* ordered Ta₀.₂₅Nb₀.₇₅O₂ (space group C2/m, no. 12): MACE-MPA-0 (machine-learned potential) (remark: without LO-TO splitting) highest optical phonon frequency at Γ 615 cm⁻¹
* VCdAgO₄ (space group Pnma, no. 62), -1.2% [001] uniaxial strain: PBE+U computed minimum direct band gap 1.982 eV
* V₂NbHfTa₂C₄ (space group Pm, no. 6): WC N(E) within ~0.2 eV of E_F 0.277 states/eV per atom
* TaZrYLu (space group Pmm2, no. 25), at 4 GPa: DFT (r2SCAN) cell parameter a 3.203 Å, unit cell dimension b 5.074 Å, c lattice constant 5.785 Å, crystallographic density D_x 9.467 g/cm³, mean nearest-neighbour (NN) spacing 3.057 Å, shortest Zr nearest-neighbour distance 2.982 Å
* SnGe5Si2 (space group Cm): DFT-PBE enthalpy of formation 0.0 eV/atom
* LaCuOS (space group P4/nmm), -1.5% uniaxial strain along [110]: DFT-PBEsol static dielectric constant ε_0 20
* AgGaMn₆N₂ (space group Fm3̄m, no. 225): PET-OMat-S (machine-learned potential) enthalpy of formation -0.2 eV/atom
* ordered BaZr₀.₅Ti₀.₅O₃ (space group P4/mmm, no. 123), at 4 GPa: PBEsol+D3(BJ) average volume per atom 13 A^3/atom
* 2H-tungsten telluride (space group P6₃/mmc, no. 194): optB88-vdW wavenumber of the lowest-lying optical phonon at the Brillouin zone centre (negative if imaginary) 17.15 cm⁻¹
* K4ZnP2 (space group R-3m): SevenNet-l3i5 (machine-learned potential) enthalpy of formation -0.4 eV/atom
* ScYN₂ (space group P3m1, no. 156): MACE-MPA-0 (machine-learned potential) average volume per atom 13 A^3/atom
* ordered Rb₀.₅Na₀.₅H (space group P4/mmm, no. 123): DFT-PBE electron band mass 0.49 m₀
* MoS₂ (molybdenum(IV) sulfide), two-dimensional crystal: LAK ionisation energy 6.1 eV
* AgTi₂ (space group I4/mmm, no. 139), at 1.5 GPa: DFT (r2SCAN) N(E) within ~0.2 eV of E_F 0.621 states/eV per atom, average Fermi velocity 3.636 10⁵ m/s
* Hf₂Si (dihafnium silicide) (space group I4/mcm, no. 140): DFT-PBEsol N(E) within ~0.2 eV of E_F 0.418 states/eV per atom
* SrSi2 (space group R-3m): DFT-PBEsol average volume per atom 24 A^3/atom; vs experiment: SrSi2 (P4332): volume 23.26 Å³/atom (diffraction)
* AlBiO₃ (space group I4/mcm, no. 140), with the lattice vectors of InAlO₃: DFT-PBE hole effective mass (harmonic mean over directions) 1.084 m₀
* LaFeAl2O6 (space group Fm-3m): PET-OMat-S (machine-learned potential) (remark: not the ground state) average volume per atom 11 A^3/atom
* ScP₂S₄I (space group P4/mmm, no. 123), at 1.5 GPa: PET-MAD-S 1.6 (machine-learned potential) average volume per atom 24 A^3/atom
* Fe₂CO (space group R3̄m, no. 166): DFT-PBE N(E) within ~0.2 eV of E_F 0.864 states/eV per atom, average Fermi velocity 1.933 10⁵ m/s, spin polarization ratio near the Fermi energy -79.26 %, highest spin magnetic moment among all atomic sites 2.021 μ_B
* ScGe2SbSe5 (space group P3m1): rev-vdW-DF2 electron band mass 0.58 m₀
* Al₆GaAs₆Sb (space group R3m, no. 160): MACE-MPA-0 (machine-learned potential) average volume per atom 24 A^3/atom
* MoNbSe₄ (space group Cm, no. 8), -0.75% [100] uniaxial strain: GFN1-xTB (tight binding) N(E) within ~0.2 eV of E_F 0.726 states/eV per atom, energy difference ΔE with respect to the unstrained lattice 0.494 meV per atom, axial stress under uniaxial loading (tensile positive) -0.868 GPa
* ZrSn2TiO8 (space group I-4): DFT-PBE hole effective mass (harmonic mean over directions) 2.921 m₀
* NbZr₂HfO₈ (space group Pmm2, no. 25), biaxially strained by +2.4% in the (001) plane: DFT-PBE average volume per atom 12 A^3/atom
* ZnCaF₂I₂ (space group R3̄m, no. 166): HSE06@PBE computed bandgap 4.4 eV
* NiPdSi₂ (space group P4mm, no. 99): DFT-PBE average volume per atom 13 A^3/atom
* AlGa₂N₃ (space group P6₃mc, no. 186), biaxially strained by -3% in the (101̄0) plane: DFT-PBEsol hole effective mass (harmonic mean over directions) 0.608 m₀, energy difference ΔE with respect to the unstrained lattice 25.54 meV per atom, avg. in-plane stress (+ = tension) -12.48 GPa
* Ru₂PbSrO₆ (space group Pmma, no. 51), Pmma ordered phase, 67% dissimilar pairs: MACE-MPA-0 (machine-learned potential) enthalpy of formation -1.5 eV/atom
* ordered Sn₀.₂₅Ge₀.₂₅Si₀.₅O₂ (space group Imm2, no. 44), biaxially strained by +2.4% in the (100) plane: SevenNet-l3i5 (machine-learned potential) energy difference ΔE with respect to the unstrained lattice 18.84 meV per atom, avg. in-plane stress (+ = tension) 12.55 GPa
* wurtzite cadmium(II) selenide (space group P6₃mc, no. 186): DFT (r2SCAN) average volume per atom 29 A^3/atom; vs experiment: volume 28.05 Å³/atom (diffraction)
* LaSb₂FeO₆ (space group R3, no. 146): HSE03 computed bandgap 2.3 eV